First-principles data

GW (G0W0 from LDA) run on barium titanate (Amm2, orthorhombic) finished: theoretical energy band gap = 3.63 eV; vs lab value: BaTiO3 (tetragonal, P4mm): band gap = 3.2 eV (approximate)
PBEsol run on YSc2In2N5 (Imm2, orthorhombic), ε_biax = +2% in the (001) plane finished: theoretical energy band gap = 0.96 eV
HSE06@PBE run on GaAlN2 (P3m1), -2.25% uniaxial strain along [11-20], other dimensions held finished: theoretical energy band gap = 4.45 eV
r2SCAN run on Sc2BN3 (P-3m1, trigonal) finished: theoretical energy band gap = 0.47 eV
PBE run on Nb2Si3C5 (R3m, rhombohedral), [0001] axis strained uniaxially by +1% finished: theoretical energy band gap = 0.00 eV
r2SCAN run on AuAg9InBi (Pm, monoclinic) finished: theoretical energy band gap = 0.00 eV
PBE0@PBE run on rocksalt silver chloride finished: theoretical energy band gap = 3.11 eV; vs lab value: band gap = 3.0 eV
GW (G0W0 from PBE) run on cubic cesium tin bromide, [110] axis strained uniaxially by +2% finished: theoretical energy band gap = 1.36 eV
PW91 run on InGaNAs (R3m, rhombohedral), [0001] axis strained uniaxially by -2% finished: theoretical energy band gap = 0.00 eV
HSE06@PBE run on SnSe2O6 (Pa-3, cubic), uniaxial [001] strain of +1.5%, laterally clamped (remark: doubtful: the step to a band edge, which was taken from another method's bands, may not hold here) finished: theoretical energy band gap = 4.61 eV
PBEsol run on Ni3Zn3Ge2 (Pm), +1.5% biaxial strain in the (001) plane finished: theoretical energy band gap = 0.00 eV
HSE06@PBE run on Ga2CS (P3m1, trigonal), ε_biax = +3% in the (0001) plane, all other strains zero finished: theoretical energy band gap = 1.60 eV